DFT results

[GGA-PBEsol] CuAu-ordered AlGaAs2 in P-4m2, -3% biaxial strain in the (110) plane: calculated direct band gap = 0.999 eV
[WC] BCsSe3 in P21/c, No. 14: calculated direct band gap = 1.739 eV
[HSE06@PBE] CdSSeZn in Pm, No. 6, uniaxially strained by -2% along [010]: calculated direct band gap = 1.757 eV [measured: Cd0.5Zn0.5S0.5Se0.5 (wurtzite, P63mc): band gap = 2.43 eV (film, 300 K, optical transmission)]
[LDA] Ge5N8Si in F-43m, No. 216, uniaxially strained by +0.5% along [001]: calculated direct band gap = 1.720 eV
[GW (G0W0 from PBE)] beta-O3Te, P = 5 GPa: calculated direct band gap = 2.804 eV
[PBE0@PBE] BrClLiNa in R3m, No. 160, +1.5% equibiaxial strain in (0001): calculated direct band gap = 6.391 eV
[vdW-DF-cx] B3In2N5 in Fmm2, No. 42, P = 1 GPa: calculated direct band gap = 2.399 eV
[HSE06@PBE] In2S3 in R-3c: calculated direct band gap = 1.704 eV [measured: In2S3 (β, I41/amd): smallest direct gap = 2.03 eV (300 K, optical)]
[HSE06@PBE] Ca3PSb in Pmm2, No. 25 (remark: doubtful: the step to a band edge, which was taken from another method's bands, may not hold here): calculated direct band gap = 0.964 eV
[HSE06@PBE] K2PdBr4 in P4/mmm: calculated direct band gap = 2.615 eV [measured: optical gap = 1.82 eV (single crystal, 8 K, optical absorption)]
[GGA-PBE] scheelite-type SrMoO4 in I41/a, +4.5% shear strain between [001] and [110]: calculated direct band gap = 3.712 eV
[B3LYP] layered hexagonal AlN in P63/mmc, +2.4% uniaxial strain along [0001]: calculated direct band gap = 4.979 eV [measured: AlN (F-43m): smallest direct gap = 5.93 eV (film, spectroscopic ellipsometry)]
[HSE] AsIn4P2Sb in P-4m2, No. 115, P = 6 GPa: calculated direct band gap = 0.870 eV
[HSE06@PBE] InGa2AlS6 in R3: calculated direct band gap = 2.115 eV
[vdW-DF-cx] Ca3O4Zn in Pmm2, No. 25: calculated direct band gap = 2.214 eV
[PBE0@PBE] GeSb2SeTe3, sheet: calculated direct band gap = 1.268 eV